DFT results

| crystal | space group | system | functional | calculated band gap [eV] | experimental value |
|---|---|---|---|---|---|
| Ti2CP | P63/mmc | - | DFT-HSE06 | 0.00 | - |
| Ta4ZnGeC2 | P-6m2 | - | HSEsol | 0.00 | - |
| AgHS | Aem2 | -1.5% biaxial strain in the (100) plane | GW (G₀W₀@PBEsol) | 3.12 | - |
| CsYHgF6 | P312 | -1% uniaxial strain along [0001] | HSE12+SOC | 5.90 | - |
| hcp Pd | - | - | vdW-DF-cx | 0.00 | Pd (phase not stated): band gap 0 eV (a metal, no gap) |
| MgTa2O6 | P42/mnm | -1.5% biaxial strain in the (001) plane | revTPSS | 3.07 | MgTa2O6 (P42/mnm): optical gap 4.28 eV (at an unstated temperature, from the absorption edge in transmission, on a single crystal) |
| GaAl5SbAs5 | P3m1 | - | GW (G₀W₀@HSE06) | 1.38 | - |
| CaAgSCl | R-3m | - | HSEsol | 2.80 | - |
| ordered Mg0.5Zn0.5S | Pmmn | - | PBE0 | 2.74 | - |
| GaB2As3 | Imm2 | - | DSH | 1.12 | - |
| AuAg4Sb | P2/m | - | HSE03 | 0.00 | - |
| PtSBr2 | P21/m | -2% biaxial strain in the (100) plane | r²SCAN+rVV10 | 1.51 | - |
| CaV2O6 | C2/m | - | DD-RSH-CAM+SOC | 6.38 | - |
| Ni2PdSn | Cmcm | - | DFT-HSE06 | 0.00 | - |
| Cs2TlInTe2 | Pm | - | DFT (LDA) | 1.22 | - |
| Hf2TiInC | P4/mmm | - | SCAN | 0.00 | - |
| cubic perovskite BaMoO3 | Pm-3m | +1% uniaxial strain along [001] | HSE12s | 0.00 | - |
| AgBi3O6 | P2/m | - | DD-RSH-CAM | 2.00 | - |
| NaBr3 | P-1 | - | DFT-HSE06 | 3.03 | - |
| InGaAl2Sb2As2 | Cm | - | DFT-HSE06 | 0.00 | - |
| Li4CdN2 | R-3m | - | AM05 | 0.65 | - |
| K4SiCN4 | C2/m | - | DFT-HSE06 | 2.22 | - |
| CoIn | Pm-3m | on the lattice of RhIn | DFT-HSE06 | 0.00 | - |
| Ga2AlP2Sb | P3m1 | at 3 GPa | DFT-HSE06 | 0.67 | - |